r2SCAN meta-GGA run on TiPt₂ (space group I4₁/amd, no. 141) finished: calculated band gap = 0.00 eV
revM06 run on anatase titanium dioxide (space group I4₁/amd, no. 141), under uniaxial strain of -1.5% in the [100] direction finished: calculated band gap = 5.89 eV [lab value: unstrained TiO2 (anatase, I41/amd): band gap 3.2 eV]
HSE06 hybrid DFT run on Cu₂Al₃ (space group P3̄m1, no. 164), under uniaxial strain of +1.6% in the [11̄00] direction finished: calculated band gap = 0.00 eV
HSE06 hybrid DFT run on Bi₂S₃ (bismuth(III) sulfide) (space group P4̄2₁c, no. 114) finished: calculated band gap = 1.97 eV [lab value: Bi2S3 (Pnma): band gap 1.28 eV]
vdW-DF2 run on Ag₂MgI₄ (space group Cmmm, no. 65) finished: calculated band gap = 0.94 eV
MS0 run on AgCu₂O₄ (space group Imma, no. 74) finished: calculated band gap = 0.00 eV
HSE06 hybrid DFT run on K₂AlH₅ (space group P4/mmm, no. 123) finished: calculated band gap = 3.28 eV
HSE06 hybrid DFT run on Y₃N₂ (space group R3̄m, no. 166) finished: calculated band gap = 0.00 eV
HSE06 hybrid DFT run on CsGdS2 (space group P63/mmc) finished: calculated band gap = 2.85 eV
rev-vdW-DF2 run on Ti₂PbN (space group R3̄m, no. 166) finished: calculated band gap = 0.00 eV
HSE06 hybrid DFT run on TiMn₂Se₆ (space group P3̄m1, no. 164) finished: calculated band gap = 0.00 eV
GGA-PBEsol run on ScLi₄Sn (space group F4̄3m, no. 216) finished: calculated band gap = 0.00 eV
TASK run on AlB3N4 (space group Amm2) finished: calculated band gap = 6.13 eV
rev-vdW-DF2 run on Fe₂AsI (space group R3m, no. 160), pressurized to 6 GPa finished: calculated band gap = 0.00 eV
GGA-PBEsol run on ZrReS₄, nanosheet finished: calculated band gap = 0.00 eV
r2SCAN meta-GGA run on Au3In2 (space group P-3m1), +0.8% biaxial strain in the (10-10) plane finished: calculated band gap = 0.00 eV
GW (G0W0 from PBE) run on CS₁₄ (space group R3̄m, no. 166), pressurized to 4 GPa finished: calculated band gap = 3.57 eV
r2SCAN meta-GGA run on WVS₂Te₂ (space group P6̄m2, no. 187), ferromagnetic order finished: calculated band gap = 0.00 eV
r2SCAN-L run on AuGeSb (space group F4̄3m, no. 216), under uniaxial strain of +2% in the [110] direction finished: calculated band gap = 0.00 eV
HSE06@PBE run on defect chalcopyrite mercury gallium selenide (space group I4̄, no. 82), +3% [001] uniaxial strain, lateral dimensions fixed finished: calculated band gap = 1.70 eV [lab value: unstrained HgGa2Se4 (I-4): band gap 1.8 eV (powder, 295 K, diffuse reflectance)]
evGW0@r2SCAN run on YCuW₂O₈ (space group P1̄, no. 2) finished: calculated band gap = 2.94 eV
non-SCC DFTB+LJ (tight binding) run on C14H24Si2 (space group C2/m) finished: calculated band gap = 5.52 eV
r2SCAN50 run on Ag₂ZnSnS₄ (silver zinc tin sulfide) (space group C2, no. 5) finished: calculated band gap = 4.21 eV
HISS+SOC run on Pt2AgAuGa4 (space group Pm), -1% biaxial strain in the (010) plane finished: calculated band gap = 0.00 eV
GGA-PBEsol run on Ru₂Ge₃ (space group R3̄c, no. 167) (remark: doubtful: the gap is so narrow that the bands may be crossed or inverted) finished: calculated band gap = 0.10 eV [lab value: Ru2Ge3 (tetragonal high-temperature phase, P-4c2): band gap 0.34 eV (high-temperature phase, gap derived from resistivity, resistivity vs temperature)]
HISS run on MoNiAg₂Al₆ (space group Amm2, no. 38), pressurized to 3 GPa finished: calculated band gap = 0.00 eV
PBEsol0 run on NaInGa₄Se₈ (space group P4̄2m, no. 111), cell parameters taken from CuInGa₄Se₈ finished: calculated band gap = 2.22 eV
HSE06+D3 run on CB₄Cl₆O (space group R3m, no. 160) finished: calculated band gap = 5.41 eV
HSE06 hybrid DFT run on Ga₃In₄As₄Sb₃ (space group R3m, no. 160), -1% (0001) biaxial strain finished: calculated band gap = 0.46 eV
DFT-LDA run on RbGeCl₃ (rubidium germanium chloride) (space group Cmcm, no. 63) finished: calculated band gap = 2.32 eV [lab value: RbGeCl3 (P21/m): optical gap 3.9 eV (powder, UV-visible absorption edge)]
WC run on AgAu2InBi2 (space group P-4m2), on the lattice of AgAu2InSb2 finished: calculated band gap = 0.00 eV
r2SCAN+D3(BJ) run on In₂Si₂O₇ (indium disilicate) (space group C2/m, no. 12), under uniaxial strain of +2% in the [001] direction finished: calculated band gap = 3.56 eV